Q: What does HSE06@PBE give for ordered In<sub>0.25</sub>Al<sub>0.75</sub>Sb [Pmm2]?
A: The calculated largest energy gap near the Fermi level is 1.453 eV and the calculated HOMO-LUMO gap is 1.453 eV.

Task: estimate the r2SCAN meta-GGA result for BaPtSb (11-20) [P-6m2] (thickness t = 4.6 Å) (remark: doubtful: it includes the strain energy of another functional's geometry).
Answer: E<sub>surf</sub> 0.6 J/m²

Task: estimate the r2SCAN meta-GGA result for ordered Mg<sub>0.5</sub>Cd<sub>0.5</sub>S (110) [P4/mmm] (thickness t = 15.9 Å).
Answer: ionization potential 5.0 eV

Q: What does GGA-PBE give for a (100) film of CsCNS (about 8 Å thick)?
A: The calculated direct gap E<sub>g</sub>,dir is 4.067 eV.

Task: estimate the GGA-PBEsol result for the (10-10) surface of Pb2CdS2Se [P-3m1] (3.6 Å film).
Answer: E<sub>surf</sub> 0.5 J/m²

Task: estimate the GGA-PBEsol result for ordered Si<sub>0.5</sub>Ge<sub>0.5</sub>O<sub>2</sub> (100) [P2<sub>1</sub>] (thickness t = 4.3 Å).
Answer: E<sub>surf</sub> 0.5 J/m²

Q: What does r2SCAN meta-GGA give for B replacing P in a sheet of PTe<sub>2</sub>Ti<sub>2</sub> (25% B doping)?
A: The average DOS within approximately ±0.4 eV of the Fermi level is 0.440 states/eV per atom.

Q: What does GGA-PBE give for AlGa<sub>2</sub>N<sub>3</sub> (11-20) [P3m1] (thickness t = 6.4 Å)?
A: The E<sub>surf</sub> is 1.8 J/m².

Q: What does DFT-LDA give for a two-dimensional structure of GeSb<sub>2</sub>Se<sub>2</sub>Te<sub>2</sub> [R3m] (1-layer slab) (remark: doubtful)?
A: The electron affinity (EA) is 5.8 eV.

Q: What does r2SCAN+D3(BJ) give for CuPt-ordered InAs<sub>0.5</sub>Sb<sub>0.5</sub> (11-20) [R3m] (thickness t = 8.9 Å)?
A: The electron affinity (EA) is 4.0 eV.

Q: What does GGA-PBEsol give for MoN<sub>2</sub>Zr (11-20) [P-6m2] (thickness t = 8.8 Å)?
A: The mean nearest-neighbour distance is 2.105 Å, the slab thickness between the outermost nuclei is 7.578 Å and the shortest interatomic distance is 1.985 Å.

Task: estimate the TPSS result for Ge<sub>2</sub>SeSnTe<sub>2</sub> [P3m1].
Answer: calculated largest energy gap near the Fermi level 0.402 eV and calculated HOMO-LUMO gap 0.402 eV

Q: What does r2SCAN meta-GGA give for the (11-20) surface of ZnSnN2 [P3m1] (5.1 Å film) (remark: doubtful: it includes the strain energy of another functional's geometry)?
A: The E<sub>surf</sub> is 1.4 J/m².

Task: estimate the GGA-PBE result for GdPdRuSi<sub>2</sub> (100) [I-4m2] (thickness t = 8.2 Å) (remark: doubtful).
Answer: average DOS within approximately ±0.2 eV of the Fermi level 0.664 states/eV per atom

Task: estimate the SevenNet-l3i5 (machine-learned potential) result for Si replacing Al in B2 ruthenium monoaluminide [Pm-3m] (substituted fraction x = 1/16).
Answer: substitutional energy -0.4 eV

Task: estimate the GGA-PBE result for V substituting for Mo (site 2 of 2) in MoSiC2 [P3m1] (1 in 8).
Answer: a-axis lattice constant 3.114 Å, length of lattice vector c 10.98 Å, average nearest-neighbor distance at the 4-coordinate dopant site 1.984 Å and volumetric strain based on volume per atom -0.742 %

Task: estimate the PBE+D3(BJ) result for a two-dimensional structure of ordered In<sub>0.5</sub>Ga<sub>0.5</sub>Se [R3m] (3 layers thick).
Answer: mean nearest-neighbour distance 2.574 Å, geometric thickness (center to center of the outermost atoms) 21.37 Å and average interlayer distance d 8.125 Å

Q: What does GGA-PBEsol give for Be<sub>2</sub>MgNP [C2/m] (remark: doubtful: the gap is so narrow that the bands may be inverted)?
A: The electron effective mass m* is 0.29 mₑ.

Q: What does GGA-PBE give for AlIn3Ga2Te4S4 [Pm]?
A: The calculated bandgap is 0.0 eV.

Q: What does HSE06 hybrid DFT give for AlAs<sub>2</sub>B (11-20) [R3m] (thickness t = 12.8 Å)?
A: The calculated direct gap E<sub>g</sub>,dir is 1.431 eV.

Task: estimate the GGA-PBEsol result for corundum-type dititanium trioxide.
Answer: a-axis lattice constant 5.043 Å, length of lattice vector c 13.88 Å, density ρ 4.683 g/cc, mean nearest-neighbour distance 2.000 Å and shortest interatomic distance 2.000 Å
In experiments on it, a = 5.148, c = 13.636 Å (298 K) and the density is 4486 kg/m³ (corundum, calculated density).

Task: estimate the PBE+D3(BJ) result for In<sub>6</sub>SSe<sub>5</sub> [Cm].
Answer: E<sub>form</sub> -0.5 eV per atom

Task: estimate the GGA-PBEsol result for GaN<sub>3</sub>Sc<sub>2</sub> (001) [I4/mmm] (thickness t = 6.6 Å).
Answer: electron affinity (EA) 2.6 eV

Q: What does GGA-PBE give for Ta replacing Hf in Ba<sub>2</sub>HfO<sub>6</sub>Zr [P4/mmm] (substituted fraction x = 1/4)?
A: The a-axis lattice constant is 4.207 Å, the length of lattice vector c is 8.431 Å, the average nearest-neighbor distance at the 6-coordinate dopant site is 2.045 Å and the volumetric strain based on volume per atom is -0.615 %.

Q: What does r2SCAN meta-GGA give for InN<sub>4</sub>Sc<sub>2</sub>Y [I4/mmm]?
A: The E<sub>form</sub> is -1.5 eV per atom.

Task: estimate the GGA-PBEsol result for a neutral Al vacancy in AlIn<sub>2</sub>Sb<sub>3</sub> [I-4m2] (30-atom supercell).
Answer: mean radial displacement of the defect's first coordination shell (positive outward) -0.374 Å and largest displacement magnitude among host-lattice atoms 0.383 Å

Q: What does GGA-PBEsol give for chalcopyrite magnesium silicon arsenide (110) [I-42d] (thickness t = 8.4 Å)?
A: The electron affinity (EA) is 4.3 eV.

Task: estimate the GGA-PBEsol result for ZnAl2O4 spinel [Fd-3m].
Answer: volume 10 Å^3/atom
Measurements on it find a volume of 9.46 Å³/atom (diffraction).

Task: estimate the MS2 result for CuGaO<sub>8</sub>W<sub>2</sub> [C2/c].
Answer: calculated bandgap 0.8 eV

Task: estimate the GGA-PBE result for neutral Te on the Ge site (site 4 of 4) in ordered GeS<sub>0.25</sub>Te<sub>0.75</sub> [Pm] (32-atom cell, chemical potentials of the pure elements).
Answer: ΔE<sub>f</sub> 1.2 eV

Task: estimate the GGA-PBEsol result for Bi replacing Ge (site 3 of 5) in Ge<sub>5</sub>Si<sub>9</sub> [R3m] (20% Bi doping).
Answer: a-axis lattice constant 3.923 Å, length of lattice vector c 69.75 Å, average nearest-neighbor distance at the 4-coordinate dopant site 2.732 Å and volumetric strain based on volume per atom 5.929 %

Q: What does MEAM (force field) give for L11 CuPt [R-3m]?
A: The volume is 14 Å^3/atom.